DFT results

Calculations on NaBaZrF7 (Pnma) with r2SCAN yield a V/N of 14.0 Å³/atom. Experimentally, NaBaZrF7 (Pnma) has a volume of 14.23 Å³/atom (293 K, diffraction).

Calculations on the Ca-Ir-Ga-Sn compound CaIrGaSn (Amm2) with r2SCAN yield a reflectivity (450 nm) of 42 %, a reflectivity (550 nm) of 45 %, a reflectivity (633 nm) of 54 % and a reflectivity (650 nm) of 55 %.

Calculations on the Y-Pt-Ga compound Y4PtGa3 (Pmm2) with r2SCAN yield a calculated VBM–CBM gap of 0.00 eV.

With r2SCAN, we obtain for Rb2UO2Cl4·2H2O (P-1) a modulus of rigidity of 5.3 GPa, an elastic modulus (E) of 14.4 GPa, a Poisson's ratio σ of 0.34, a mass density of 3.44 g cm⁻³, a hydrostatic bulk modulus of 14.8 GPa and an elastic anisotropy (universal index) of 2.3.

With r2SCAN+SOC, we obtain for Cd1 Ga2 O6 Si1 (C2/c) a valence-band spin splitting Δv of 0.00 meV, a spin-splitting coefficient αVB of 0.00 eV Å, a spin splitting of the conduction band of 0.00 meV and a coefficient α of the linear-in-k spin splitting in the conduction band of 0.00 eV Å.

With r2SCAN, we obtain for ScRh2Sb (scandium rhodium antimonide) (Fm-3m) a calculated E_gap with SO coupling of 0.00 eV.

With r2SCAN, we obtain for the Hf-Cr-Co compound HfCrCo (Amm2) an average volume of hafnium atoms by Bader partitioning of 14.5 Å³, an average volume of chromium atoms by Bader partitioning of 14.0 Å³ and an average volume of cobalt atoms by Bader partitioning of 15.2 Å³.

Calculations on Tl2O3 (Ia-3) with r2SCAN yield a modulus of rigidity of 33.9 GPa, an elastic modulus (E) of 93.6 GPa, a Poisson's ratio σ of 0.38, a mass density of 10.2 g cm⁻³, a hydrostatic bulk modulus of 129 GPa and an elastic anisotropy (universal index) of 0.07. Measurements on it find a density of 9.65 g/cm³ (288 to 298 K, brown form) and a bulk modulus of 147 GPa (powder, equation of state).